With r2SCAN+rVV10, we obtain for MoH2F8 (space group Cmc2_1) a bulk modulus K of 15 GPa.

Calculations on Fe3O4 (space group C2/m) with r2SCAN+U yield a bulk modulus K of 171 GPa. As measured, Fe3O4 (magnetite, Fd-3m) has a bulk modulus of 183 GPa (static compression).

With r2SCAN meta-GGA, we obtain for RbCo3Ru4O12 (space group Im-3) a bulk modulus K of 231 GPa.

Calculations on Zr4PtGa3 (space group Amm2) with r2SCAN meta-GGA yield a bulk modulus K of 130 GPa.

With r2SCAN meta-GGA, we obtain for NaCaY2Mn2Zr2O12 (space group Cc) a bulk modulus K of 169 GPa.

Calculations on Sc16NiGa6Al9 (space group Fm-3m) with r2SCAN meta-GGA yield a bulk modulus K of 84 GPa.

Calculations on CoO (space group P42/mnm) with r2SCAN+U yield a bulk modulus K of 135 GPa. In the lab, CoO (Fm-3m) shows a bulk modulus of 185 GPa (polycrystal, 298 K).

With r2SCAN meta-GGA, we obtain for YZrSiO4(PO4) (space group I-4m2) a bulk modulus K of 194 GPa.

Calculations on NaMn2P2 (space group I4/mmm) with r2SCAN meta-GGA yield a bulk modulus K of 35 GPa.

Calculations on LuCr2Zn4 (space group I4/mmm) with r2SCAN meta-GGA yield a bulk modulus K of 94 GPa.

Calculations on Nb6GaC4 (space group Cmcm) with r2SCAN meta-GGA yield a bulk modulus K of 239 GPa.

Calculations on Ti2Mn2FeAl (space group Cmcm) with r2SCAN meta-GGA yield a bulk modulus K of 96 GPa.

Calculations on CaSnN2 (space group R-3m) with r2SCAN meta-GGA yield a bulk modulus K of 158 GPa.

Calculations on LuVN2 (space group R-3m) with r2SCAN meta-GGA yield a bulk modulus K of 216 GPa.

With r2SCAN meta-GGA, we obtain for MgSe (space group Fm-3m) a bulk modulus K of 27 GPa.

With r2SCAN+rVV10, we obtain for Sb2B3N3Te2S (space group P321) a bulk modulus K of 58 GPa.

With r2SCAN meta-GGA, we obtain for Mg3IrO6 (space group Ia-3) a bulk modulus K of 149 GPa.

Calculations on Li2Mn3Al3B16 (space group P6/mmm) with r2SCAN meta-GGA yield a bulk modulus K of 172 GPa.

Calculations on C15 TiFe2 with r2SCAN meta-GGA yield a bulk modulus K of 146 GPa. Experimentally, TiFe2 (P63/mmc) has a bulk modulus of 193 GPa (powder, energy-dispersive XRD in diamond anvil cell).

Calculations on Ga2Si2O7 (space group P-1) with r2SCAN meta-GGA yield a bulk modulus K of 137 GPa.

Calculations on Ta3Ni4WTe4 (space group P2/m) with r2SCAN+rVV10 yield a bulk modulus K of 59 GPa.

With r2SCAN+U, we obtain for BaV4O10·4H2O (space group P-1) a bulk modulus K of 57 GPa.

With r2SCAN+rVV10, we obtain for Sc2Te3 (space group Fddd) a bulk modulus K of 42 GPa.

With r2SCAN meta-GGA, we obtain for ScTiN2 (space group R-3m) a bulk modulus K of 254 GPa.